Simulation summary

Q: What does PBE give for a free-standing 2D crystal of gallium selenide?
A: The ionization energy is 5.81 eV.

Task: estimate the rigid-ion Morse (force field) result for SnSiO4 [Pmmm] (at 10 GPa).
Answer: volume 9.8 Å³ per atom

Task: estimate the MACE-MPA-0 (machine-learned potential) result for RuIrO$_4$ [#14] (-4.5% biaxial strain in the (001) plane, other dimensions held).
Answer: energy relative to the unstrained cell 88.21 meV/atom and mean in-plane stress, positive in tension -34.43 GPa

Task: estimate the HSE06@PBE result for a free-standing 2D crystal of W$_3$S$_5$Se (+2.25% uniaxial strain along a shortest lattice vector, other dimensions held).
Answer: calculated band gap 2.07 eV

Task: estimate the PBE result for ErNiPb [#62].
Answer: lattice constant a 7.112 Å, lattice constant b 4.529 Å and lattice constant c 7.802 Å

Task: estimate the revTPSS result for SrCu$_2$Sb$_2$ [#129] (+1% biaxial strain in the (001) plane, other dimensions held).
Answer: density of states within about 0.2 eV of the Fermi level 0.314 states/eV per atom

Task: estimate the PBE+D3(BJ) result for TiSSe [#164].
Answer: density 4.461 g/cm³, mean distance to the nearest neighbour 2.468 Å, lattice constant a 3.381 Å, lattice constant c 11.95 Å and mean distance from the Ti site to its 6 nearest neighbours 2.495 Å

Q: What does PET-MAD-S 1.6 (machine-learned potential) give for Hf$_2$CN [#166] (-3% biaxial strain in the (0001) plane, other dimensions held)?
A: The energy relative to the unstrained cell is 38.86 meV/atom and the mean in-plane stress, positive in tension is -18.45 GPa.

Task: estimate the AM05 result for Sr$_2$ZrRuO$_6$ [#87] (+1.2% uniaxial strain along [100]).
Answer: density of states within about 0.2 eV of the Fermi level 0.282 states/eV per atom, spin polarisation near the Fermi level -78.41 % and largest spin moment on one atom 1.294 μB

Q: What does PET-OMat-S (machine-learned potential) give for LiVSSe [#8]?
A: The volume is 16.3 Å³ per atom.

Q: What does PBEsol give for ordered NiGe$_{0.25}$Si$_{0.75}$ [#6] (-1% biaxial strain in the (001) plane)?
A: The volume is 12.0 Å³ per atom.

Task: estimate the PBE result for PbSnSTe [Pmm2] (-1% biaxial strain in the (001) plane).
Answer: energy relative to the unstrained cell 1.630 meV/atom and mean in-plane stress, positive in tension -0.838 GPa

Q: What does rev-vdW-DF2 give for ordered W$_{0.5}$Mo$_{0.5}$Se$_2$ [#187] (at 4 GPa)?
A: The lattice constant a is 3.261 Å, the lattice constant c is 12.50 Å, the density is 8.590 g/cm³, the mean distance to the nearest neighbour is 2.528 Å and the mean distance from the Se site to its 3 nearest neighbours is 2.528 Å.

Task: estimate the PBEsol result for TaVSe5 [C2/m].
Answer: magnetic moment 0.08 μB per atom

Q: What does r²SCAN+SOC give for ThB6 [Pm-3m] (+0.8% biaxial strain in the (001) plane)?
A: The calculated band gap is 0.00 eV.
As measured, unstrained ThB6 (CaB6 type, Pm-3m) has a band gap of 0 eV (a metal, no gap).

Q: What does vdW-DF2 give for ZrMoCN [#156]?
A: The density of states within about 0.2 eV of the Fermi level is 0.376 states/eV per atom and the mean Fermi velocity is 3.663 10⁵ m/s.

Q: What does PBEsol give for InAl3P4 [R3m] (+1.5% biaxial strain in the (10-10) plane)?
A: The calculated smallest direct gap is 1.533 eV.

Q: What does SevenNet-l3i5 (machine-learned potential) give for ordered TiSi$_{0.75}$Ge$_{0.25}$ [#10] (-1.6% uniaxial strain along [001])?
A: The volume is 15.0 Å³ per atom.

Task: estimate the GFN1-xTB (tight binding) result for ordered GaP$_{0.8}$As$_{0.2}$ [#119].
Answer: volume 22.8 Å³ per atom

Task: estimate the LDA result for CuZnO2 [P-4m2].
Answer: volume 11.2 Å³ per atom

Q: What does PBE give for Y$_3$Sc$_2$InN$_6$ [#6] (+5.4% shear strain between [100] and [010])?
A: The hole mass (harmonic mean over directions) is 0.445 m_e.

Task: estimate the PBEsol result for ScAlP$_2$ [#156] (on the lattice of GaAlP2).
Answer: electron effective mass 0.68 electron masses

Q: What does LDA give for Fe2CoNi [P4/mmm]?
A: The magnetic moment is 1.72 μB per atom.

Q: What does PET-OMAD-S (machine-learned potential) give for Ga3In2Sb5 [R3m]?
A: The bulk modulus is 45 GPa.

Q: What does revPBE give for IrNiGe$_2$ [#31]?
A: The density of states within about 0.2 eV of the Fermi level is 0.187 states/eV per atom.

Task: estimate the PBE result for ordered In$_{0.5}$Ga$_{0.25}$Al$_{0.25}$P [#1] (P1 order with 50% unlike pairs) (remark: doubtful: it includes the strain energy of another functional's geometry).
Answer: energy relative to the Cm order with 46% unlike pairs -7.085 meV/atom

Task: estimate the rev-vdW-DF2 result for Sc$_4$C$_2$Ge [#160] (on the lattice of In4C2Ge).
Answer: density of states within about 0.2 eV of the Fermi level 0.831 states/eV per atom

Task: estimate the r2SCAN result for a free-standing 2D crystal of ordered Sb$_2$Se$_{1.5}$Te$_{1.5}$.
Answer: lattice constant a 4.165 Å, lattice constant b 7.220 Å, mean distance to the nearest neighbour 2.906 Å and height between the outermost atoms 7.151 Å

Q: What does PBEsol give for strontium subnitride [#166]?
A: The density of states within about 0.2 eV of the Fermi level is 0.322 states/eV per atom, the mean Fermi velocity is 4.642 10⁵ m/s, the Drude plasma energy (mean over directions) is 2.545 eV, the Drude plasma energy (in the basal plane) is 3.014 eV, the Drude plasma energy (along c) is 1.122 eV and the resistivity times mean free path, ρλ (mean over directions) is 35.53 10⁻¹⁶ Ω m².

Task: estimate the TASK result for MnNiP$_2$S$_6$ [#5] (remark: doubtful).
Answer: electron effective mass 2.06 electron masses

Q: What does PBE give for AgCuCl$_2$ [#156] (-2.4% biaxial strain in the (0001) plane)?
A: The lowest optical phonon at the zone centre (negative if imaginary) is 21.24 cm⁻¹.

Q: What does PBE give for rock-salt hafnium carbide [#225]?
A: The lattice constant a is 4.657 Å, the density is 12.53 g/cm³, the mean distance to the nearest neighbour is 2.328 Å, the shortest distance from Hf to its first shell of neighbours is 2.328 Å and the longest distance from Hf to its first shell of neighbours is 2.328 Å.
Experiment gives it a = 4.64 Å (powder, X-ray diffraction) and a density of 12.67 g/cm³ (fcc).